Computed values

crystal & symmetry & theory & result & experiment \\
\hline
AlVO4-type AlO$_4$P & - & r2SCAN shifted to the HSE06 gap & refractive index at long wavelengths 1.63; electronic permittivity 2.64; refractive index at 589 nm 1.64; birefringence at long wavelengths 0.025; birefringence at 589 nm 0.026; Abbe number 95 & AlO4P (P3221): electronic permittivity = 2.32 (in the basal plane, optical value quoted from Weber's handbook); AlO4P (berlinite, P3121): refractive index = 1.524 (mean of ordinary and extraordinary indices, wavelength not clearly stated) \\
monoclinic AgO$_6$TlV$_2$ & No. 15 & r2SCAN meta-GGA & electrons per atom (filled shells, V 3d) 2.9; band centre from the valence band top (filled shells, V 3d) -3.96 eV; electrons per atom (filled shells, O 2p) 4.8; band centre from the valence band top (filled shells, O 2p) -3.15 eV & - \\